## cesium iodide (CsI) (space group Fm-3m, #225)
PBE+D3(BJ) results
computed lowest direct band-gap energy E_dir: 4.043 eV
expt.: CsI (Pm-3m): band gap = 6.2 eV

## TiZr2GeO8 (space group Cm, #8), +3% (100) biaxial strain
r2SCAN meta-GGA results
remark: doubtful
hole effective mass (harmonic mean over directions): 6.043 mₑ
E_strained − E_unstrained: 13.98 meV atom⁻¹

## PbHg4S5 (space group Imm2), +2% biaxial strain in the (100) plane, other dimensions held
DFT-LDA results
effective mass of electrons: 0.41 mₑ

## InGa3Al2N6 (space group P3m1), -2.25% biaxial strain in the (0001) plane
GGA-PBEsol results
average volume per atom: 11.3 Å³/atom

## Y2La4O9 (space group C2/m, #12), +1.6% (001) biaxial strain
GGA-PBE results
a: 14.12 Å
cell parameter along the b axis: 3.927 Å
lattice constant c: 8.870 Å
ρ: 6.108 g/cm^3
average nearest-neighbour interatomic distance: 2.318 Å
minimum distance from La to its nearest neighbors: 2.356 Å

## HfMg4N4 (space group P-43m, #215)
HSEsol results
computed band gap: 3.40 eV

## sodium lanthanum titanate (NaLaTi2O6) (space group Amm2, #38), +2.4% (010) biaxial strain
GGA-PBEsol results
a: 7.980 Å
cell parameter along the b axis: 5.361 Å
lattice constant c: 5.577 Å
ρ: 4.923 g/cm^3
average nearest-neighbour interatomic distance: 2.049 Å
minimum distance from Na to its nearest neighbors: 2.577 Å

## NiIr2CoSi4 (space group Pm, #6), at a pressure of 12 GPa
PET-OMat-S (machine-learned potential) results
average volume per atom: 12.6 Å³/atom